At the LDA level, HfMoS2Te2 (space group P-6m2) shows a cell volume per atom of 22 Å³ per atom.
At the PBEsol level, Ba2PdO3 (space group Immm) shows a cell volume per atom of 17 Å³ per atom. In the lab, it shows a volume of 17.39 Å³/atom (diffraction).
At the PET-OMat-S (machine-learned potential) level, Sc4Pt3Zn (space group P4/mmm) ((001) plane strained biaxially by +0.8%) shows a cell volume per atom of 18 Å³ per atom.
According to HSE06, wolframite-type GaTaO4 ((001) plane strained biaxially by +2%) has a distance from gallium to the furthest atom in its first coordination sphere of 2.108 angstrom and an out-of-plane strain normal to (001) of -1.576 %.
At the SCAN level, NbHfB2 (space group Amm2) (fixed NbMoB2 cell) shows an electronic DOS in a window of about ±0.2 eV centered on the Fermi energy of 0.325 states/eV per atom and a mean magnitude of the group velocity on the Fermi surface of 5.486 10⁵ m/s.
According to SevenNet-l3i5 (machine-learned potential), C15 LaFe2 (space group Fd-3m) has a cell volume per atom of 17 Å³ per atom.
At the PBEsol level, Ti2Rh2Co2ZnAl (space group P-4m2) (P-4m2-ordered, unlike-pair fraction 33%) shows a cell volume per atom of 13 Å³ per atom.
At the PBEsol level, Cd2Ge3O8 (space group C2/m) (+1.2% uniaxial strain parallel to [100]) shows a conduction-band effective mass of 0.23 m0.